compound & symmetry & functional & atomic volume [Å^3/atom] & experiment \\
\hline
AlBAs2 & P-4m2 & PET-OMat-S (machine-learned potential) & 18.6 & - \\
2D layered Cs3Sb2I9 & - & r2SCAN meta-GGA & 47.3 & volume 45.73 Å³/atom (diffraction) \\
SiGeN2O & P2_1 & SevenNet-l3i5 (machine-learned potential) & 13.1 & - \\
CdMgZn2S3Se & Cm & DFT (PBEsol) & 22.1 & - \\
Mg4Ti2SiGeO12 & R3 & rigid-ion Morse (force field) & 10.1 & - \\
SiGeC4N8 & P-43m & DFT (PBE) & 22.4 & - \\
Sr3ZrTiRuO9 & P3m1 & DFT (PBEsol) & 12.5 & - \\
ordered Al0.25Ga0.75P & P-43m & PET-MAD-S 1.6 (machine-learned potential) & 20.3 & - \\
CaF2 & Fm-3m & DFT (PBE) & 14.0 & volume 13.58 Å³/atom (diffraction) \\
ordered Hf0.25Ti0.75S2 & Cmmm & SevenNet-l3i5 (machine-learned potential) & 20.7 & - \\
Ge3Sn & Cm & PET-OMat-S (machine-learned potential) & 27.1 & - \\
TaRu2Al & P4/mmm & DFT (PBEsol) & 14.4 & - \\
In2PN & P-4m2 & PET-MAD-S 1.6 (machine-learned potential) & 20.2 & - \\
hcp Pd & P63/mmc & revPBE & 15.7 & Pd (Fm-3m): volume 14.75 Å³/atom (diffraction) \\
K2AlInTe4 & I-42m & DFT (PBEsol) & 32.3 & - \\
CaMgSiCO6 & R3 & MACE-MPA-0 (machine-learned potential) & 12.0 & - \\
zinc-blende CdTe & F-43m & DFT (PBEsol) & 34.2 & volume 34.01 Å³/atom (diffraction) \\
ordered Sn0.25Ge0.75S & Pm & rev-vdW-DF2 & 21.7 & - \\
Y3LuAl2O9 & P31m & MACE-MPA-0 (machine-learned potential) & 12.9 & - \\
rutile TiO2 & P4_2/mnm & DFT-LDA & 10.1 & volume 10.41 Å³/atom (diffraction) \\
rhombohedral Sb2Te3 & R-3m & r²SCAN+D3(BJ) & 32.7 & volume 31.97 Å³/atom (302 K, diffraction) \\
BaSrPb2S4O16 & Pm & MACE-MPA-0 (machine-learned potential) & 14.3 & - \\
ordered Mg0.75Zn0.25S & P-43m & DFT-LDA & 21.5 & - \\
In4Ga2NSb5 & P3m1 & DFT (PBEsol) & 29.2 & - \\
ordered Sb2Se0.25S2.75 & Pm & PBE+D3(BJ) & 23.7 & - \\
MnAs & Pnma & DFT (PBEsol) & 13.6 & - \\
Fe2PtNi & C2/m & PET-OMat-S (machine-learned potential) & 12.7 & - \\
Mn2Co2AlIn3 & Fmmm & DFT (PBE) & 15.6 & - \\
MgZn2S2Se & P3m1 & DFT (PBE) & 22.2 & - \\
AuCuIn2 & P-3m1 & DFT (PBEsol) & 20.0 & - \\
LiNbO3 & P4mm & DFT (PBE) & 13.1 & LiNbO3 (R3c): volume 10.62 Å³/atom (diffraction) \\
Nb & Im-3m & DFT (PBE) & 18.1 & volume 17.98 Å³/atom (diffraction) \\